We ran r²SCAN on tetragonal Y4SbS3 (No. 139) and found that its a-axis lattice constant is 5.746 angstrom, its lattice parameter c is 11.39 angstrom, its density is 5.066 g/cm³ and its average nearest-neighbor distance ⟨dNN⟩ is 2.804 angstrom.
When rhombohedral CdInPSe (No. 160) is calculated with HSE, the a-axis lattice constant is 4.232 angstrom, the lattice parameter c is 21.05 angstrom, the density is 5.145 g/cm³, the average nearest-neighbor distance ⟨dNN⟩ is 2.576 angstrom and the average distance d_avg from Se to the 4 nearest atoms is 2.659 angstrom.
We ran HSE on triclinic BaAg2GeSSe3 (No. 1) (+1% uniaxial strain along [100]) and found that its a-axis lattice constant is 6.561 angstrom, its lattice constant b is 6.533 angstrom, its lattice parameter c is 6.559 angstrom, its density is 5.412 g/cm³, its average nearest-neighbor distance ⟨dNN⟩ is 2.500 angstrom and its shortest S–neighbor distance in the first coordination shell is 2.225 angstrom.
We ran r²SCAN on orthorhombic CdAsP (No. 24) and found that its a-axis lattice constant is 4.599 angstrom, its lattice constant b is 7.624 angstrom, its lattice parameter c is 8.172 angstrom, its density is 5.060 g/cm³ and its average nearest-neighbor distance ⟨dNN⟩ is 2.426 angstrom.
We ran r²SCAN on Zr3Ti3Ge2Si (P-62m) and found that its a-axis lattice constant is 7.044 angstrom, its lattice parameter c is 3.759 angstrom, its density is 6.071 g/cm³ and its average nearest-neighbor distance ⟨dNN⟩ is 2.681 angstrom.
When Cd2Ge2AsP3 (C2) is calculated with HSE, the a-axis lattice constant is 12.37 angstrom, the lattice constant b is 5.797 angstrom, the lattice parameter c is 5.836 angstrom, the density is 4.820 g/cm³, the average nearest-neighbor distance ⟨dNN⟩ is 2.406 angstrom and the β angle of the conventional unit cell is 117.7 deg.
When rhombohedral ordered In0.6Ga0.4As0.8Sb0.2 (No. 160) (at 3 GPa) is calculated with r²SCAN, the a-axis lattice constant is 4.190 angstrom, the lattice parameter c is 51.72 angstrom, the density is 5.735 g/cm³, the average nearest-neighbor distance ⟨dNN⟩ is 2.520 angstrom, the shortest In–neighbor distance in the first coordination shell is 2.583 angstrom and the d_max from In to its first coordination shell is 2.776 angstrom.
When Cd2Hg3Te5 (R3m) (-3% biaxial strain in the (0001) plane) is calculated with r²SCAN, the a-axis lattice constant is 4.508 angstrom, the lattice parameter c is 58.20 angstrom, the density is 7.124 g/cm³, the average nearest-neighbor distance ⟨dNN⟩ is 2.809 angstrom, the shortest Te–neighbor distance in the first coordination shell is 2.803 angstrom and the d_max from Te to its first coordination shell is 2.827 angstrom.
We ran r²SCAN on monoclinic Ba2MgIn3 (No. 8) (at 1.5 GPa) and found that its a-axis lattice constant is 12.10 angstrom, its lattice constant b is 5.174 angstrom, its lattice parameter c is 8.529 angstrom, its density is 5.627 g/cm³, its average nearest-neighbor distance ⟨dNN⟩ is 3.170 angstrom and its shortest Ba–neighbor distance in the first coordination shell is 3.529 angstrom.
We ran r²SCAN on monoclinic ordered CuInSe1.5S0.5 (No. 5) (at 4 GPa) and found that its a-axis lattice constant is 12.64 angstrom, its lattice constant b is 5.622 angstrom, its lattice parameter c is 5.630 angstrom, its average nearest-neighbor distance ⟨dNN⟩ is 2.349 angstrom and its average distance from the In site to its 4 nearest neighbors is 2.549 angstrom.
When 2H-AlP (-1% biaxial strain in the (0001) plane) is calculated with r²SCAN, the a-axis lattice constant is 3.823 angstrom, the lattice parameter c is 6.376 angstrom, the density is 2.385 g/cm³, the average nearest-neighbor distance ⟨dNN⟩ is 2.353 angstrom, the shortest Al–neighbor distance in the first coordination shell is 2.353 angstrom and the d_max from Al to its first coordination shell is 2.374 angstrom. When unstrained AlP (cubic, F-43m) is measured, the density is 2.4 g/cm³ (300 K).
We ran r2SCAN+D3(BJ) on γ-InSe (R3m) and found that its a-axis lattice constant is 4.024 angstrom, its lattice parameter c is 25.31 angstrom, its density is 5.441 g/cm³, its average nearest-neighbor distance ⟨dNN⟩ is 2.645 angstrom, its shortest In–neighbor distance in the first coordination shell is 2.644 angstrom and its d_max from In to its first coordination shell is 2.787 angstrom. In the lab, InSe (R3m) shows a = 4.002, c = 24.961 Å (gamma polytype, rhombohedral, X-ray diffraction) and a density of 5.59 g/cm³ (rhombohedral).
We ran r²SCAN on cubic Pt3Al and found that its a-axis lattice constant is 3.889 angstrom, its density is 17.28 g/cm³, its average nearest-neighbor distance ⟨dNN⟩ is 2.750 angstrom, its shortest Al–neighbor distance in the first coordination shell is 2.750 angstrom and its d_max from Al to its first coordination shell is 2.750 angstrom. Measurements on it find a = 3.876 Å (Cu3Au type). Measurements on Pt3Al (phase not stated) find a density of 17.453 g/cm³ (X-ray).
We ran r²SCAN on triclinic CsSiS3 (No. 2) (+0.75% uniaxial strain along [100]) and found that its a-axis lattice constant is 6.260 angstrom, its lattice constant b is 7.021 angstrom, its lattice parameter c is 7.771 angstrom, its density is 3.002 g/cm³, its average nearest-neighbor distance ⟨dNN⟩ is 2.422 angstrom and its shortest S–neighbor distance in the first coordination shell is 2.144 angstrom.
When monoclinic Ag2CdSiSSe3 (No. 8) is calculated with HSE, the a-axis lattice constant is 8.105 angstrom, the lattice constant b is 8.212 angstrom, the lattice parameter c is 7.223 angstrom, the density is 5.188 g/cm³, the average nearest-neighbor distance ⟨dNN⟩ is 2.356 angstrom and the β angle of the conventional unit cell is 123.7 deg.
When trigonal ordered Sn0.25Si0.75 (No. 156) (at 1 GPa) is calculated with r²SCAN, the a-axis lattice constant is 4.007 angstrom, the lattice parameter c is 6.662 angstrom, the density is 3.638 g/cm³, the average nearest-neighbor distance ⟨dNN⟩ is 2.412 angstrom, the shortest Si–neighbor distance in the first coordination shell is 2.353 angstrom and the d_max from Si to its first coordination shell is 2.595 angstrom.
When tetragonal Sb2Al3N5 (No. 119) (at 3 GPa) is calculated with r²SCAN, the a-axis lattice constant is 3.148 angstrom, the lattice parameter c is 25.57 angstrom, the density is 5.171 g/cm³, the average nearest-neighbor distance ⟨dNN⟩ is 2.000 angstrom and the average distance from the N site to its 4 nearest neighbors is 2.039 angstrom.
When tetragonal HfTe (No. 109) is calculated with r²SCAN, the a-axis lattice constant is 3.789 angstrom, the lattice parameter c is 13.10 angstrom, the density is 10.81 g/cm³, the average nearest-neighbor distance ⟨dNN⟩ is 2.891 angstrom, the shortest Te–neighbor distance in the first coordination shell is 2.891 angstrom and the d_max from Te to its first coordination shell is 2.893 angstrom.
When K6Zn3O (C2/m) is calculated with GGA-PBEsol (remark: doubtful), the a-axis lattice constant is 13.07 angstrom.
When cubic TiV2Mo (No. 216) is calculated with r²SCAN, the a-axis lattice constant is 6.153 angstrom, the density is 7.007 g/cm³ and the average nearest-neighbor distance ⟨dNN⟩ is 2.664 angstrom.
We ran HSE on monoclinic Rb2AuCuTe2 (No. 12) and found that its a-axis lattice constant is 16.38 angstrom, its lattice constant b is 5.459 angstrom, its lattice parameter c is 5.460 angstrom, its density is 4.672 g/cm³, its average nearest-neighbor distance ⟨dNN⟩ is 2.924 angstrom and its β angle of the conventional unit cell is 90.27 deg.
When zinc-blende ZnO is calculated with r²SCAN, the a-axis lattice constant is 4.553 angstrom, the density is 5.728 g/cm³, the average nearest-neighbor distance ⟨dNN⟩ is 1.971 angstrom and the average distance d_avg from O to the 4 nearest atoms is 1.971 angstrom. In the lab, ZnO (F-43m) shows a = 4.47 Å (zinc-blende). In the lab, ZnO (zincite, P63mc) shows a density of 5.606 g/cm³.
We ran r²SCAN on hexagonal Ni2Ge (No. 189) and found that its a-axis lattice constant is 6.444 angstrom, its lattice parameter c is 2.932 angstrom, its density is 8.976 g/cm³ and its average nearest-neighbor distance ⟨dNN⟩ is 2.362 angstrom.
When L12 ZrRh3 (+2.4% biaxial strain in the (111) plane) is calculated with r²SCAN, the a-axis lattice constant is 3.974 angstrom, the density is 10.59 g/cm³, the average nearest-neighbor distance ⟨dNN⟩ is 2.775 angstrom, the shortest Zr–neighbor distance in the first coordination shell is 2.775 angstrom, the d_max from Zr to its first coordination shell is 2.845 angstrom and the relative change in the (111) interplanar spacing is -1.407 %. Measurements on unstrained ZrRh3 (Cu3Au type, Pm-3m) find a = 3.926 Å.